Simulation summary

Within PBE, GeI6K2Sr (space group P4/mmm, #123) (at p = 1.5 GPa) is found to have a unit-cell parameter a of 6.064 Å, a unit cell dimension c of 12.09 Å, a crystallographic density D_x of 3.736 g/cm^3, an average distance from each atom to its closest neighbor of 3.194 Å and an average distance from the K site to its 12 nearest neighbors of 4.287 Å.
Within PBE, In2Sn5 (space group C2/m, #12) ([100] axis strained uniaxially by +1%) is found to have a unit-cell parameter a of 4.876 Å, a cell length b of 4.321 Å, a unit cell dimension c of 18.73 Å, a crystallographic density D_x of 6.940 g/cm^3, an average distance from each atom to its closest neighbor of 3.246 Å and a shortest bond length from In to its first coordination sphere of 3.257 Å.
HfN3NbZr (space group Imm2, #44) ([100] axis strained uniaxially by -1%) was studied in PBEsol, where its unit-cell parameter a equals 3.134 Å, its cell length b equals 4.461 Å, its unit cell dimension c equals 9.586 Å, its crystallographic density D_x equals 10.03 g/cm^3, its average distance from each atom to its closest neighbor equals 2.211 Å and its shortest bond length from Hf to its first coordination sphere equals 2.180 Å.
AlAs4Ga3 (space group R3m, #160) ([1-100] axis strained uniaxially by +3%) was studied in PBEsol, where its unit-cell parameter a equals 4.090 Å, its unit cell dimension c equals 39.04 Å, its crystallographic density D_x equals 4.812 g/cm^3, its average distance from each atom to its closest neighbor equals 2.456 Å, its shortest bond length from As to its first coordination sphere equals 2.451 Å and its longest As bond length in the first coordination shell equals 2.490 Å.
ClF6K2Pb (space group Fm-3m, #225) (at p = 0.5 GPa) was studied in r2SCAN, where its unit-cell parameter a equals 9.410 Å, its crystallographic density D_x equals 3.466 g/cm^3, its average distance from each atom to its closest neighbor equals 2.384 Å, its shortest bond length from K to its first coordination sphere equals 3.339 Å, its longest K bond length in the first coordination shell equals 3.339 Å and its change in cell volume equals -2.295 %.
Within PBE, CaMg2Sb2 (space group P-3m1, #164) ([11-20] axis strained uniaxially by -1%) is found to have a unit-cell parameter a of 4.688 Å, a unit cell dimension c of 7.600 Å, a crystallographic density D_x of 3.840 g/cm^3, an average distance from each atom to its closest neighbor of 2.941 Å, a shortest bond length from Ca to its first coordination sphere of 3.267 Å and a longest Ca bond length in the first coordination shell of 3.286 Å. Experiment gives unstrained CaMg2Sb2 (Al2CaSi2 type, P-3m1) a density of 3.95 g/cm³ (direct density measurement). Experiment gives unstrained CaMg2Sb2 (CaAl2Si2 type, trigonal, P-3m1) a = 4.66, c = 7.58 Å (literature diffraction).
FeO4Ta (space group P21/c, #14) ([100] axis strained uniaxially by +1.2%) was studied in PBE, where its unit-cell parameter a equals 5.688 Å, its cell length b equals 4.718 Å, its unit cell dimension c equals 5.645 Å, its crystallographic density D_x equals 7.279 g/cm^3, its average distance from each atom to its closest neighbor equals 1.997 Å and its shortest bond length from Fe to its first coordination sphere equals 2.032 Å.
Within PBEsol, RbKS3 (space group Cmc21) (+1.5% uniaxial strain along [001]) is found to have a unit-cell parameter a of 7.347 Å, a cell length b of 9.960 Å, a unit cell dimension c of 7.589 Å, a crystallographic density D_x of 2.640 g/cm^3, an average distance from each atom to its closest neighbor of 2.532 Å and a shortest bond length from K to its first coordination sphere of 3.097 Å.
Within r2SCAN, InMg10Tl (space group C2, #5) (-3.6% biaxial strain parallel to (001)) is found to have a unit-cell parameter a of 10.44 Å, a cell length b of 5.308 Å, a unit cell dimension c of 9.854 Å, a crystallographic density D_x of 3.564 g/cm^3, an average distance from each atom to its closest neighbor of 3.048 Å and a shortest bond length from In to its first coordination sphere of 3.042 Å.
trigonal Te (space group P3121, #152) was studied in LDA, where its unit-cell parameter a equals 4.255 Å, its unit cell dimension c equals 5.916 Å, its crystallographic density D_x equals 6.852 g/cm^3 and its average distance from each atom to its closest neighbor equals 2.892 Å. Measurements on Te (P3121) find a = 4.457, c = 5.927 Å (hexagonal) and a density of 6.25 g/cm³ (hexagonal chains, 298 K).
Hg2Mg3S4Se (space group R3m) (-1% biaxial strain in the (0001) plane) was studied in PBEsol, where its unit-cell parameter a equals 4.075 Å, its unit cell dimension c equals 50.37 Å, its crystallographic density D_x equals 4.686 g/cm^3, its average distance from each atom to its closest neighbor equals 2.486 Å, its shortest bond length from Hg to its first coordination sphere equals 2.514 Å and its longest Hg bond length in the first coordination shell equals 2.607 Å.
Within PBEsol, CoGeMnNi (space group F-43m, #216) is found to have a unit-cell parameter a of 5.691 Å, a crystallographic density D_x of 8.836 g/cm^3 and an average distance from each atom to its closest neighbor of 2.464 Å.